Simulation summary

At the DFT-PBEsol level, TaLi<sub>7</sub>O<sub>6</sub> in R3 shows a theoretical smallest direct gap of 4.575 eV.
At the DFT (LDA) level, InAl3O6 in Cm shows a theoretical smallest direct gap of 3.396 eV.
According to DFT-HSE06, SnZrS<sub>4</sub> in P2/m (at p = 0.5 GPa) has a theoretical smallest direct gap of 1.249 eV.
At the HSE06@PBE level, SnGe<sub>2</sub>SiO<sub>8</sub> in C2 (under biaxial strain of +1.5% in the (100) plane) shows a theoretical smallest direct gap of 4.758 eV.
According to AM05, defect chalcopyrite mercury thiogallate has a theoretical smallest direct gap of 1.648 eV. When it is measured, the smallest direct gap is 2.85 eV (single crystal, 300 K, approximate, onset of direct transitions, Schottky barrier photosensitivity spectrum).
At the DFT-PBE level, a sheet of BiSbS3 shows a theoretical smallest direct gap of 1.267 eV.
At the B3LYP level, CuAgCl<sub>2</sub> in P4/mmm shows a theoretical smallest direct gap of 3.485 eV.
At the SCAN level, cubic perovskite lead metastannate shows a theoretical smallest direct gap of 3.359 eV. Measurements on PbSnO3 (Fd-3m) find a band gap of 2.8 eV (powder, UV-vis diffuse reflectance).
At the HSE06@PBE level, Ga3AlN4 in Cm (+2% biaxial strain in the (100) plane) shows a theoretical smallest direct gap of 3.160 eV. When Ga3AlN4 (alloy, P63mc) is measured, the band gap is 3.95 eV (film, 106 nm, 300 K, spectroscopic ellipsometry).
According to DFT (LDA), Ge2CO2 in I-4m2 has a theoretical smallest direct gap of 1.467 eV.
At the DFT-PBEsol level, ZrGeSi<sub>2</sub>O<sub>8</sub> in P3m1 shows a theoretical smallest direct gap of 4.393 eV.
According to DFT (LDA), zinc silicon nitride in R3m (lattice fixed to that of ZnGeN<sub>2</sub>) has a theoretical smallest direct gap of 0.502 eV.